Simulation summary

At the HSE06 hybrid DFT level, Sr₃Mo₂O₉ in C2/c, No. 15 shows a theoretical electronic band gap of 4.0 eV.
At the DD-RSH-CAM with spin-orbit coupling level, ordered In₀.₇₅Al₀.₂₅Sb in P4̄3m, No. 215 shows a theoretical electronic band gap of 0.7 eV.
According to HSE06 hybrid DFT, TlBS₂ in R3̄c, No. 167 has a theoretical electronic band gap of 2.6 eV.
According to HSEsol, K2Sn2O3 in I213 has a theoretical electronic band gap of 1.7 eV.
At the G0W0 with spin-orbit coupling level, BaH(OH) in Pnma, No. 62 shows a theoretical electronic band gap of 6.1 eV.
According to HSE06 hybrid DFT, CaIn₂P₂ in P6₃/mmc, No. 194 has a theoretical electronic band gap of 1.2 eV.
At the G0W0 with spin-orbit coupling level, Ba₄Ti₃O₁₀ in I4/mmm, No. 139 shows a theoretical electronic band gap of 3.4 eV.
According to HSE06 hybrid DFT, Ba₅OS₄ in R3̄m, No. 166 has a theoretical electronic band gap of 3.1 eV.
According to G0W0 with spin-orbit coupling, Sc₂GeTe₄ in C2/m, No. 12 has a theoretical electronic band gap of 0.9 eV.
According to HSE06 hybrid DFT, Na₂CdSnS₄ in I4̄, No. 82 has a theoretical electronic band gap of 3.1 eV.
According to G0W0 with spin-orbit coupling, Mg₂CdS₃ in Cmc2₁, No. 36 has a theoretical electronic band gap of 4.4 eV.
According to DD-r²SCANH with spin-orbit coupling, stannite Cu₂ZnSiTe₄ in I4̄2m, No. 121 has a theoretical electronic band gap of 0.8 eV. Experiment gives it a band gap of 1.47 eV (tetragonal).
According to r2SCAN meta-GGA, Mg2As2O7 in C2 has a theoretical electronic band gap of 4.3 eV.
At the HSE06 hybrid DFT level, monticellite (CaMgSiO4) in Pnma shows a theoretical electronic band gap of 6.5 eV.
At the HSE06 hybrid DFT level, β-lutetium disilicate shows a theoretical electronic band gap of 6.5 eV. In experiments on Lu2Si2O7 (C2/m), the optical gap is 7.15 eV (10 K, exciton peak in synchrotron VUV luminescence excitation).
According to PBE0, scheelite-type LiBiF₄ has a theoretical electronic band gap of 7.0 eV.